DFT results

K6CTe [P-6m2]; DFT-r2SCAN (remark: doubtful); electronic DOS in a window of about ±0.2 eV centered on the Fermi energy 0.363 states/eV per atom
scandium aluminum nitride Sc4Al3N7 [Cm]; PET-OMat-S (machine-learned potential) (remark: without LO-TO splitting); highest optical phonon frequency at Γ 693 1/cm
PbSi [F-43m]; MS2 (remark: doubtful); electronic DOS in a window of about ±0.2 eV centered on the Fermi energy 0.056 states/eV per atom
ordered GaP0.5As0.5 [R3m]; DFT-PBEsol; heat of formation -0.35 eV/atom
tantalum tungsten silicide Ta2WSi6 [C222]; MACE-MPA-0 (machine-learned potential); incompressibility 277 GPa
yttrium manganese selenide Y2Mn2Se7 [Fd-3m]; DFT-r2SCAN (remark: not the ground state); net spin moment 0.57 Bohr magnetons per atom
InGaNBi [P3m1]; rev-vdW-DF2; heat of formation 0.12 eV/atom
GeSiO4 [F-43m], on the lattice of SnSiO4; SCAN (remark: doubtful); harmonic mean of the directional hole effective masses 1.854 m0
nickel tin antimonide Ni3Sn2Sb2 [Cm], +2% (001) biaxial strain; DFT (LDA); electronic DOS in a window of about ±0.2 eV centered on the Fermi energy 0.427 states/eV per atom; total energy per atom referenced to zero strain 7.676 meV/atom; average of the two in-plane principal stresses (tension taken as positive) 3.466 GPa
tantalum selenide Ta3Se2 [Aem2], at the lattice parameters of Ta3S2; DFT-PBE; mean nearest-neighbor separation 2.561 angstrom; Se-site bond distance averaged over the first neighbor shell 2.566 angstrom
intermetallic ZrCo2 [Fd-3m]; CHGNet 0.3.0 (machine-learned potential); atomic volume 13.7 Å³ per atom [measured: volume 13.89 Å³/atom (diffraction)]
tantalum platinum germanide TaPtGe [P4/nmm]; DFT-PBEsol; atomic volume 16.7 Å³ per atom
AlSb [P4/mmm], on the lattice of GaSb; DFT-PBEsol; electronic DOS in a window of about ±0.2 eV centered on the Fermi energy 0.495 states/eV per atom
ordered In0.25Ga0.5Al0.25Sb [P1], P1 atomic arrangement with 80% mixed pairs; LAK (remark: doubtful: it includes the strain energy of another functional's geometry); energy relative to the Cm ordering -1.695 meV/atom
La3FeAl2O9 [P4/mmm]; DFT-PBEsol; atomic volume 10.8 Å³ per atom
NiCuAl3 [I4mm]; DFT-PBEsol; atomic volume 13.2 Å³ per atom
Mg7Pr13Fe4 [R3m]; DFT-PBE; heat of formation 0.03 eV/atom
lead mercury selenide PbHgSe2 [R-3m], 3 GPa; LAK; atomic volume 27.0 Å³ per atom
ordered Ga0.5Al0.5As0.5Sb0.5 [P3m1], uniaxial strain ε = +2.4% along [1-100]; PET-MAD-S 1.6 (machine-learned potential); lowest zone-centre optic mode frequency (negative when imaginary) 55.56 1/cm
ordered Mg0.4Zn0.6O [R3m]; DFT-PBEsol; electron effective mass m* 0.21 m0
InGa2PAs2 [P3m1]; r2SCANh; computed E_gap 0.70 eV
intermetallic PtPdAu2 [P2/m], uniaxial strain ε = +0.75% along [100]; PET-MAD-S 1.6 (machine-learned potential); atomic volume 16.3 Å³ per atom
TiCoAl2 [P3m1]; DFT-r2SCAN; net spin moment 0.23 Bohr magnetons per atom
LiTi2N3 [Cmcm]; DFT (LDA); atomic volume 10.7 Å³ per atom